Q: What does rev-vdW-DF2 give for an isolated sheet of trigonal HfZr3Se8 (space group P-3m1, trigonal) (2 ML)?
A: The hole mass (harmonic mean over directions) is 0.176 m_e.

Task: estimate the LAK result for C substituting for N (next to 2 Hf and 4 Zr) in HfZrN2 (space group C2/m) (25% C).
Answer: density of states within about 0.4 eV of the Fermi level 0.264 states/eV per atom

Task: estimate the SevenNet-0 (machine-learned potential) result for a neutral Ga vacancy in In2GaSb3 (space group P3m1) (24-atom cell, from the pure elements).
Answer: defect formation energy 1.15 eV

Q: What does PBE give for a Zn substitutional on Co in tetragonal CoNiAl2 (space group P4/mmm, tetragonal) (1 of 8 replaced) (remark: doubtful: it includes the strain energy of another functional's geometry)?
A: The substitution energy is 1.18 eV.

Q: What does WC give for trigonal TiSnS2Se2 (space group P3m1, trigonal)?
A: The density of states within about 0.4 eV of the Fermi level is 0.179 states/eV per atom.

Task: estimate the PBEsol result for monoclinic InGa2Al2N5 (space group Cm, monoclinic).
Answer: mean distance from Ga to its 4 nearest neighbours 1.957 Å and mean distance from In to its 4 nearest neighbours 2.130 Å

Q: What does r²SCAN give for tetragonal TiGeO4 (space group P-421m, tetragonal)?
A: The calculated band gap is 1.98 eV.

Q: What does LDA give for the monoclinic OsRuAl4 (1 1 0) surface (space group C2/m, monoclinic) (slab thickness = 8.8 Å) (remark: doubtful: it includes the strain energy of another functional's geometry)?
A: The surface energy is 2.61 J/m².

Task: estimate the PBEsol result for a neutral Ni-on-Si antisite defect in tetragonal HfCoNiSi2 (space group I-4m2, tetragonal) (25 atoms per supercell).
Answer: density of states within about 0.4 eV of the Fermi level 0.679 states/eV per atom

Task: estimate the PBE+D4 result for the monoclinic InAl4P3As2 (0 1 0) surface (space group Cm, monoclinic) (slab thickness = 6.0 Å).
Answer: electron affinity 5.06 eV

Q: What does LDA give for 2H-SnS2 (space group P-3m1)?
A: The calculated band gap is 1.22 eV.
When SnS2 (P-3m1) is measured, the band gap is 2.25 eV (2H polytype, hexagonal layered, single crystal, 300 K, FTIR optical absorption).

Q: What does PBEsol give for a neutral Li interstitial defect in tetragonal Ge2SiN4 (space group I-42d, tetragonal) (28-atom cell, chemical potentials of the pure elements)?
A: The defect formation energy is 2.64 eV.

Task: estimate the PBEsol result for the tetragonal W2Mo (0 0 1) surface (space group I4/mmm, tetragonal) (slab thickness = 9.4 Å).
Answer: mean distance to the nearest neighbour 2.646 Å, distance between the film's outermost nuclei 7.525 Å and shortest distance between two atoms 2.614 Å

Q: What does PBEsol give for the double perovskite Cs2AgInF6 (1 1 0) surface (space group Fm-3m, cubic) (slab thickness = 12.7 Å)?
A: The ionization potential is 5.99 eV.

Q: What does PBEsol give for tetragonal RuCuAl4 (space group P4/mmm, tetragonal) (remark: without LO-TO splitting)?
A: The top optical phonon is 316 cm⁻¹.

Task: estimate the PBE result for the (010) surface of HfSiO4 (space group Cmmm) (9.8 Å film) (remark: doubtful: it includes the strain energy of another functional's geometry).
Answer: surface energy 1.48 J/m²

Q: What does HSE03 give for the orthorhombic TiSiO4 (0 1 0) surface (space group Cmmm, orthorhombic) (slab thickness = 15.7 Å)?
A: The electron affinity is 6.28 eV.

Task: estimate the LDA result for a neutral Cl vacancy defect in a sheet of CdCl2 (36-atom cell, Cd-rich growth conditions) (remark: doubtful: it includes the strain energy of another functional's geometry).
Answer: defect formation energy 2.23 eV

Q: What does SevenNet-0 (machine-learned potential) give for tetragonal GeZrO4 (space group P4/nbm, tetragonal)?
A: The elastic Debye temperature is 525.4 K.

Task: estimate the SevenNet-l3i5 (machine-learned potential) result for tetragonal PaBr4 (space group I41/amd, tetragonal).
Answer: volume 32.8 Å³ per atom
Experimentally, it has a volume of 30.98 Å³/atom (diffraction).

Task: estimate the PBE result for monoclinic ScInAl2O6 (space group Cm, monoclinic) (remark: doubtful).
Answer: hole mass (harmonic mean over directions) 3.532 m_e

Q: What does PBEsol give for the monoclinic HfTiSi2 (0 1 0) surface (space group P21/m, monoclinic) (slab thickness = 5.6 Å)?
A: The density of states within about 0.2 eV of the Fermi level is 0.516 states/eV per atom.

Task: estimate the PBEsol result for a Co substitutional on Cu in tetragonal BaYCu2O5 (space group P4/mmm, tetragonal) (1 of 8 replaced) (remark: doubtful).
Answer: net spin moment of the cell 0.062 μB

Task: estimate the PBEsol result for the ilmenite NaNbO3 (10-11) surface (slab thickness = 17.7 Å).
Answer: calculated smallest direct gap 3.974 eV
Experiment gives bulk NaNbO3 (Pbcm) a smallest direct gap of 4.45 eV (295 K, spectroscopic ellipsometry).